Simulation summary

NdMn4Si2 [P42/mnm, no. 136] by r2SCAN -> compression modulus 83 GPa
Cs2BiSb2 [Fmmm], neutral Bi vacancy, Bi-rich by r2SCAN+rVV10 -> formation energy E_f 0.63 eV
Mn2Ti3O8 [P4332, no. 212] by r2SCAN -> shear elastic modulus 41 GPa, E-modulus 111 GPa
Lu2Mo4O15 [P21/c], interstitial Cu by the study of a defect (r2SCAN, against HSE06's band edges) -> energy of formation of the defect with the Fermi energy at the gap centre, in the growth limit that favours it -0.20 eV, midgap interstitial formation energy E_form relative to the elemental phase -0.20 eV
B1 CeTe by r2SCAN+rVV10 -> largest atomic magnetic moment 1.16 Bohr magnetons, saturation magnetization 0.23 T, absolute value of the spin polarization at EF 48 %, magnetic energy difference ΔE = E_other − EFM (lowest-energy other order) 7 meV per magnetic atom [experiment: ordered moment 0.3 μB (for Ce)]
Ca4PtZn3 [Pmm2, no. 25] by r2SCAN -> ΔHf -0.48 eV atom⁻¹
Zr5RuSb3 [P63/mcm, no. 193], (11-22)-oriented surface by PBEsol -> E_vac − EF 3.86 eV
Mn2FeSi [F-43m, no. 216] by PBEsol -> ρ_calc 7.65 g/cm3, E_hull (compound itself excluded from the hull) -35 meV/atom, D(EF) 0.12 per eV per atom
YTi4N6 [Cmcm], neutral N vacancy by r2SCAN -> vacancy-induced change in total magnetic moment 0.00 Bohr magnetons
Mg3TeSe2 [Cc, no. 9], neutral Mg-site vacancy (VMg) by r2SCAN+rVV10 -> vacancy-induced change in total magnetic moment 0.00 Bohr magnetons
Zr2Ni2Cu [Immm] by r2SCAN -> ΔHf -0.35 eV atom⁻¹
zinc-blende BeSe by DD-RSH-CAM with spin-orbit coupling -> theoretical electronic band gap 3.80 eV [experiment: band gap 4.0 eV]